First-principles data

When LaNbO4 (C2/c) is measured, the band gap is 4.35 eV (monoclinic fergusonite, powder, UV-vis diffuse reflectance). Calculations on monoclinic lanthanum orthoniobate with HSE yield a calculated energy band gap of 5.36 eV.

Calculations on CaAlO(BO₃) (Pccn, orthorhombic) with HSE yield a calculated energy band gap of 6.59 eV.

With HSE, we obtain for TlSbO₂ (C2/c, monoclinic) a calculated energy band gap of 1.79 eV.

With r2SCAN+U, we obtain for KCoMn₂O₆ (Cmcm, orthorhombic) a calculated energy band gap of 2.53 eV.

With HSE, we obtain for LiAl₂NbN₄ (P2₁, monoclinic) a calculated energy band gap of 3.18 eV.

Calculations on PbThMo10Re2Se6S10 (P-1) with HSE yield a calculated energy band gap of 1.52 eV.

Calculations on Tl₂MgNiAl₁₄F₄₈ (R3m, rhombohedral) with HSE yield a calculated energy band gap of 6.71 eV.

With r2SCANh, we obtain for Na₂InIrS₄ (R3̄m, rhombohedral) a calculated energy band gap of 2.15 eV.

Calculations on Ge15Si (F-43m) with HSE yield a calculated energy band gap of 0.79 eV.

With HSE, we obtain for Sr₄Si₄C₃ (P2₁, monoclinic) a calculated energy band gap of 1.04 eV.

With HSE, we obtain for Zn₂HfMo₄N₈ (P2/m, monoclinic) a calculated energy band gap of 0.28 eV.

In experiments on WO3 (P21/c), the band gap is 2.6 eV (n-type). With r2SCAN+U, we obtain for tetragonal tungstic oxide (P4/ncc, tetragonal) a calculated energy band gap of 1.79 eV.

Calculations on BaTe4 (Cmmm) (no spin) with r2SCAN+rVV10 yield a calculated energy band gap of 0.00 eV.

With HSE, we obtain for ScTi(BO₃)₂ (P2₁/c, monoclinic) a calculated energy band gap of 2.91 eV.

With r2SCAN0, we obtain for Mg2NbO2F3 (Pmn21) a calculated energy band gap of 3.32 eV.

With HSE, we obtain for CdSb2 (Pna21) a calculated energy band gap of 1.19 eV.

In experiments on ZnS (P63mc), the band gap is 3.91 eV (2H, 2 K, gap at Gamma). Calculations on wurtzite ZnS (P63mc) with HSE06+D3 yield a calculated energy band gap of 3.53 eV.

Calculations on Sr4Dy2NiAl2O11 (Immm) with r²SCAN (remark: 4f levels left out) yield a calculated energy band gap of 1.70 eV.

Calculations on YMgAlB₆ (Pmma, orthorhombic) with r²SCAN yield a calculated energy band gap of 0.00 eV.

Calculations on MgMnTeO6 (P-31c) with HSE yield a calculated energy band gap of 4.25 eV.

Calculations on Mg8ZnV6O24 (I-4) with HSE yield a calculated energy band gap of 4.75 eV.

With HSE, we obtain for CdHfS₃ (R3̄, rhombohedral) a calculated energy band gap of 2.53 eV.

With HSE06+D3, we obtain for TcH₈As₄O₁₆ (P1̄, triclinic) a calculated energy band gap of 3.40 eV.

Calculations on lithium tellurite (P1̄, triclinic) with r2SCAN+D4 yield a calculated energy band gap of 3.85 eV.